Calculated properties

Calculations on LaBi₄CrV₅W₃O₃₂ in P1 with DFT-HSE06 yield a calculated Eg^dir of 2.61 eV and a calculated E_gap with SO coupling of 2.63 eV.
Calculations on Hf₅Hg₂B₈ in P3̄m1 with DFT-r2SCAN yield a volume of 12.1 Å³ per atom.
With DFT-r2SCAN, we obtain for ordered CuGa₀.₅Al₀.₅O₂ in R3̄m a compression modulus of 181 GPa.
With DFT-HSE06, we obtain for Cs₁₂HfSiTe₂F₁₆ in Cmmm a calculated Eg^dir of 3.41 eV.
Calculations on Zn₃P₂S₈ in P4̄n2 with DFT-r2SCAN yield a shear elastic modulus of 22 GPa and a Young's modulus E of 57 GPa.
With r²SCAN+U (on a learned potential's structures, which DFT didn't relax again where its forces were small, with any size correction from that potential's own relaxations), we obtain for YFeGe₂O₇ in C2/m (ion: Cu, by: interstitial, directions: 1) an Em (Cu_i, lowest-barrier path) of 0.7 eV.
With DFT-r2SCAN, we obtain for a (120) slab of wurtzite-stannite Cu₂MgSiS₄ a surface energy per unit area of 0.35 J m⁻².
With DFT-r2SCAN, we obtain for Al in Immm a volume of 17.1 Å³ per atom. Measurements on Al (Fm-3m) find a volume of 16.60 Å³/atom (diffraction).
Calculations on ζ-V₂O₅ in C2/m with r²SCAN+rVV10 yield a volume of 12.2 Å³ per atom. In the lab, V2O5 (Pmmn) shows a volume of 12.91 Å³/atom (diffraction).
With DFT-r2SCAN, we obtain for ordered In₀.₅Al₀.₅Cl₂ in P2₁2₁2₁ an electronic dielectric permittivity εel (r2SCAN meta-GGA) of 2.91.
With DFT-r2SCAN, we obtain for AlF3 in P21/m (remark: with most of the surface rearranged) a ⟨γ⟩_Wulff of 0.79 J m⁻², a fraction of the Wulff shape covered by the predominant {hkl} family of 40 %, an equilibrium crystal shape (ECS) flatness of 1.24, an elongation of the Wulff polyhedron of 1.28, a degree of sphericity of the equilibrium crystal habit of 0.86 and a 5 nm particle formation energy of -3.760 eV/atom.
With DFT-r2SCAN, we obtain for Cd31Te32 in P-43m (no spin) a volume of 35.3 Å³ per atom.
With r²SCAN+D4, we obtain for TeSO₆ in P2₁ a formation energy per atom of -1.05 eV/atom.
With r²SCAN+rVV10, we obtain for a (230) slab of ordered Cd₀.₇₅Zn₀.₂₅Te₀.₅Se₀.₅ in Pmn2₁ a surface energy per unit area of 0.37 J m⁻².
Calculations on In₄GaO₆(PO₄) in P1̄ with DFT-r2SCAN yield a ρ of 5.84 g cm⁻³, an energy above the lowest-energy combination of other phases of 52 meV per atom and a cohesive energy of the solid of 4.75 eV/atom.
Calculations on NaGeS₂ in P1̄ with DFT-r2SCAN yield a formation energy per atom of -0.84 eV/atom.
With DFT-r2SCAN, we obtain for LuMn₂₆Co₂₇ in R3m a ρ of 8.32 g cm⁻³, an energy above the lowest-energy combination of other phases of 104 meV per atom, a cohesive energy of the solid of 4.09 eV/atom and a N(EF) of 0.79 per eV per atom.
Calculations on Sc4Pt5 in P4/m with DFT-r2SCAN yield a formation energy per atom of -1.13 eV/atom.
With DFT-r2SCAN, we obtain for LiY2Mg10Si in P4/nmm a formation energy per atom of -0.09 eV/atom.
Calculations on CuCr₂N₃ in R3̄m with DFT-r2SCAN yield a calculated E_gap of 0.00 eV.
With DFT-r2SCAN, we obtain for He at an interstitial site (Heᵢ) in Ta₅W₄C₁₀ in P1̄ (remark: in a cell of 19 atoms) a binding energy for single-He insertion of -1.08 eV and a ΔV on adding one He atom of 2.2 Å^3.
With an estimate of Ce³⁺'s light (r²SCAN+U ΔSCF and a learned potential's force constants, scaled to measurement), we obtain for Y₂Be₂SiO₇ in P2₁ a predicted energy of the 5d–4f luminescence of Ce³⁺ of 2.90 eV.
With DFT-HSE06, we obtain for BaCa₇Mn₁₅BeP₁₆ in P3m1 a volume of 20.5 Å³ per atom.
Calculations on SrB₄N₅H in P2₁/c with DFT-HSE06 yield a calculated Eg^dir of 4.01 eV.